DFT results

With PBE+D3, we obtain for Al8Se5S3 in Pm (+2.4% biaxial strain in (001), no Poisson relaxation) (remark: doubtful) an effective mass of electrons of 0.48 m_e.
With PBE, we obtain for Li2SbNbO6 in R-3 an effective mass of electrons of 0.69 m_e.
Calculations on BeTeO4 in I-4 with LAK yield an effective mass of electrons of 0.60 m_e.
Calculations on Pb2HfTiO6 in I4/m with PBEsol (remark: doubtful) yield an effective mass of electrons of 0.84 m_e.
Calculations on Pb3Si3N8 in R3 with PBE (remark: doubtful: the gap is so narrow that the bands may be inverted) yield an effective mass of electrons of 0.14 m_e.
With optB86b-vdW, we obtain for HfGeSi2O8 in Pm (+3% biaxial strain in (010), no Poisson relaxation) an effective mass of electrons of 0.49 m_e.
Calculations on HgCdSTe in P2 (+1.5% (100) biaxial strain) with PBE yield an effective mass of electrons of 0.19 m_e.
Calculations on SnWO5 in I4mm (on the lattice of TiWO5) with r2SCAN (remark: doubtful) yield an effective mass of electrons of 1.09 m_e.
Calculations on SrPbTi2O6 in Pmm2 (-2.25% biaxial strain in the (010) plane) with PBE (remark: doubtful) yield an effective mass of electrons of 0.64 m_e.
With TPSS, we obtain for HfPtS4 in P2/m (+1.6% uniaxial strain along [001]) an effective mass of electrons of 0.42 m_e.
With PBEsol, we obtain for cubic BTO (+1.5% strain along [110], no Poisson relaxation) an effective mass of electrons of 0.57 m_e. In experiments on BaTiO3 (P4mm), the electron mass is 6.5 m_e (n-type).
Calculations on TiCs2Ge3O9 in P63/m (+0.75% (0001) biaxial strain) with PBE yield an effective mass of electrons of 0.92 m_e.
With PBEsol, we obtain for a 2D form of bismuth sulfide bromide (BiSBr) an effective mass of electrons of 0.14 m_e.
With PBE, we obtain for Zn2CdTe3 in P63mc an effective mass of electrons of 0.06 m_e.
Calculations on YScLi2S4 in C2/m (in the Li2ScBiS4 lattice) with LDA (remark: doubtful) yield an effective mass of electrons of 0.55 m_e.
Calculations on a 2D form of tin monoselenide (SnSe) with GLLB-SC yield an effective mass of electrons of 0.10 m_e.
With r2SCAN, we obtain for SnHf2O6 in P-3m1 an effective mass of electrons of 0.63 m_e.
With rSCAN, we obtain for SnZnO2 in P4mm (remark: doubtful) an effective mass of electrons of 0.54 m_e.
Calculations on Sn2ZnCdO6 in R3 with r2SCAN yield an effective mass of electrons of 0.21 m_e.
Calculations on NbTaO5 in Pm (-1.5% (001) biaxial strain) with PBEsol yield an effective mass of electrons of 0.72 m_e.
With GFN1-xTB (tight binding), we obtain for PbSi5C6 in P3m1 an effective mass of electrons of 0.75 m_e.
Calculations on ReMnS4 in P-1 (-0.75% uniaxial strain parallel to [001]) with PBE+D3(BJ) (remark: doubtful: the result may have an error that comes from the set-up or the analysis) yield an effective mass of electrons of 4.70 m_e.
Calculations on Zr2SrBaO6 in P4/mmm (applied [100]–[001] shear of +2.25%) with PBE yield an effective mass of electrons of 0.48 m_e.
With PBE+D3(BJ), we obtain for AsScSeTe2 in R3m (remark: doubtful: the gap is so narrow that the bands may be inverted) an effective mass of electrons of 0.46 m_e.
Calculations on Cu2O in Pn-3m (+2% uniaxial strain along [110]) with PBE yield an effective mass of electrons of 0.95 m_e. Experiment gives unstrained Cu2O (cuprite, Pn-3m) an electron mass of 0.985 m_e (time-resolved cyclotron resonance).
With r2SCAN, we obtain for AlGaIn4N6 in Cm (-2.4% uniaxial strain parallel to [100]) an effective mass of electrons of 0.11 m_e.
Calculations on SnSi7C8 in Cm (-0.5% (001) biaxial strain) with PBEsol yield an effective mass of electrons of 0.29 m_e.
Calculations on monoclinic NaOH in P21/m (+2% biaxial strain in the (001) plane, other dimensions held) with r2SCAN yield an effective mass of electrons of 0.51 m_e.
With r2SCAN, we obtain for K2Li8TaNbO10 in P1 (+0.8% biaxial strain in the (010) plane) (remark: doubtful) an effective mass of electrons of 5.44 m_e.
With PBEsol, we obtain for NaLiNb2O6 in R3 (+1% biaxial strain in the (0001) plane) an effective mass of electrons of 1.17 m_e.
Calculations on HgMg5Se5Te in P3m1 with WC yield an effective mass of electrons of 0.13 m_e.
Calculations on Bi2Co2TiZr in P-4m2 with r²SCAN+rVV10 (remark: doubtful) yield an effective mass of electrons of 1.77 m_e.